Task: estimate the PET-OMat-S (machine-learned potential) result for HfMn5O6 (space group P-6) (remark: not the ground state).
Answer: transverse sound velocity v_t of the polycrystalline aggregate 2.292 km s⁻¹ and θ_D from elastic constants 331.8 K

Q: What does r2SCANh give for C on the O site (site 3 of 4) in LaTaO4 (space group Cmc2_1) (on 1 of 16 sublattice sites)?
A: The calculated energy gap between occupied and unoccupied states is 1.909 eV, the total magnetic moment per cell is 2 μ_B and the maximum atom-resolved spin moment is 1.102 μ_B.

Task: estimate the HSE06 result for TaSn2 (space group P3_112).
Answer: density of states within about 0.4 eV of the Fermi energy 0.348 states/eV per atom

Q: What does PBEsol give for AlB3As4 (space group R3m)?
A: The volume per atom is 15.6 Å³ per atom.

Q: What does HISS give for CoNiCu3 (11-20) (space group R3m) (3.7 Å slab)?
A: The calculated bandgap is 0.00 eV.

Q: What does SG4 give for Sr substituting for Sc in AlB2-type ScB2 (space group P6/mmm) (25% Sr)?
A: The density of states within about 0.4 eV of the Fermi energy is 0.358 states/eV per atom.

Task: estimate the HSE06 result for a (0001)-oriented slab of IrZn2Ge (thickness t ≈ 8 Å (ordered-cell indices), Cd substitution at the outermost Zn sites).
Answer: density of states within about 0.2 eV of the Fermi energy 0.145 states/eV per atom

Q: What does LC-ωPBE give for Nb on the Si site in Cu2HgSiS4 (space group Pmn2_1) (on 1 of 4 sublattice sites) (remark: doubtful)?
A: The calculated largest energy gap near the Fermi level is 6.210 eV and the calculated energy gap between occupied and unoccupied states is 6.210 eV.

Task: estimate the optB88-vdW result for P on the C site in Ti3AlC2 MAX phase (on 1 of 16 sublattice sites).
Answer: density of states within about 0.4 eV of the Fermi energy 0.351 states/eV per atom

Q: What does PBEsol give for a (010)-oriented slab of MnPdTe4 (approximately 8 Å in thickness, {11-20}-oriented in the parent hexagonal frame, nickel in place of the outermost manganese)?
A: The average nearest-neighbour interatomic distance is 2.556 Å, the height difference Δz between the highest and lowest atoms is 5.780 Å and the distance from a substituted site to the nearest host atom in the film is 2.437 Å.

Task: estimate the r2SCAN+D3(BJ) result for Bi substituting for Te (site 1 of 2) in W3S4Te2 (space group Cm) (1 in 6).
Answer: substitution energy 1.52 eV

Task: estimate the HSE06 result for Pb on the In site (site 2 of 4) in In4AlAs3Sb2 (space group P1) (on 1 of 12 sublattice sites).
Answer: calculated energy gap between occupied and unoccupied states 0.000 eV

Task: estimate the HSE06 result for Pd3ZnIn2 (101) (space group P4/mmm) (6.0 Å slab) (remark: doubtful: it includes the strain energy of another functional's geometry).
Answer: surface energy γ 1.29 J/m2

Task: estimate the r2SCAN result for Ta on the Ti site (next to 6 V) in Ti5V7 (space group P-3m1) (on 1 of 15 sublattice sites).
Answer: substitution energy -0.40 eV

Q: What does r2SCAN+D3(BJ) give for Zr on the Y site (site 1 of 4) in Y4Al4O11 (space group Pm) (on 1 of 8 sublattice sites)?
A: The total magnetic moment per cell is 1 μ_B and the maximum atom-resolved spin moment is 0.525 μ_B.

Q: What does r2SCAN give for NbPtGe (space group P2_1/m)?
A: The E_f is -0.57 eV/atom.

Task: estimate the HSE06 result for Zn3Se2Te (10-10) (space group P6_3mc) (7.1 Å slab).
Answer: calculated direct gap E_g,dir 2.371 eV

Task: estimate the r2SCAN result for BaMg2AuAg (space group I4mm).
Answer: E_f -0.43 eV/atom

Task: estimate the r2SCAN result for a substitutional Ti impurity in hcp Co (space group P6_3/mmc) (with 6.25% titanium) (remark: doubtful).
Answer: density of states within about 0.4 eV of the Fermi energy 0.834 states/eV per atom, spin polarization P close to the Fermi level -62.05 %, total magnetic moment per cell 24.16 μ_B and maximum atom-resolved spin moment 1.869 μ_B

Task: estimate the r2SCAN result for a neutral B vacancy defect (site 4 of 6) in Na3B20 (space group Cmmm) (46-atom simulation cell, B-rich chemical potentials).
Answer: formation energy 3.50 eV

Task: estimate the r2SCAN+SOC result for a neutral Sb-on-In antisite (site 2 of 3) in In3AlAs2Sb2 (space group P1) (32-atom cell, from the pure elements) (remark: doubtful: it includes the strain energy of another functional's geometry).
Answer: formation energy 1.84 eV

Q: What does HSE06 give for a neutral Cu vacancy (next to 8 Al and 3 Ru) in RuCoCu2Al6 (space group P3m1) (40-atom cell)?
A: The density of states within about 0.4 eV of the Fermi energy is 0.322 states/eV per atom.

Task: estimate the r2SCAN result for Cd substituting for Sb (4-fold site) in LaCu2Sb2 (space group Cmme) (1 in 12).
Answer: substitution energy -0.09 eV

Task: estimate the vdW-DF2 result for a neutral Sc-on-Al antisite defect in Mg3Sc4Al (space group P4/mmm) (periodic cell with 32 atoms).
Answer: density of states within about 0.4 eV of the Fermi energy 1.158 states/eV per atom

Task: estimate the PBEsol result for the (100) surface of CdZn2STe2 (space group I-4m2) (6.3 Å film).
Answer: EA 4.04 eV

Task: estimate the LDA result for a two-dimensional structure of WSTe.
Answer: EA 3.99 eV

Q: What does BLYP give for LaPtSiGe (space group Amm2)?
A: The density of states within about 0.4 eV of the Fermi energy is 0.382 states/eV per atom.

As measured, ZrNiAl (P-62m) has a = 6.915 Å (X-ray diffraction).
Task: estimate the r2SCAN result for ZrNiAl (space group P-62m).
Answer: length of lattice vector a 6.837 Å, c lattice constant 3.518 Å, ρ_calc 6.188 g/cm3, average nearest-neighbour interatomic distance 2.571 Å and minimum nearest-neighbour distance 2.436 Å

Q: What does WC give for a (110)-oriented slab of Nb2WMo (film thickness ~9 Å)?
A: The density of states within about 0.2 eV of the Fermi energy is 0.887 states/eV per atom.

Task: estimate the PBEsol result for the (110) surface of Sr4Mg3 (space group I4/mmm) (8.6 Å film).
Answer: surface energy γ 0.46 J/m2

Q: What does HSE06 give for InGaAl3P5 (space group P1)?
A: The calculated largest energy gap near the Fermi level is 2.062 eV and the calculated energy gap between occupied and unoccupied states is 2.062 eV.

Task: estimate the PBEsol result for ScTi5Co6 (001) (space group Immm) (6.3 Å slab).
Answer: net spin moment 0.00 Bohr magnetons per atom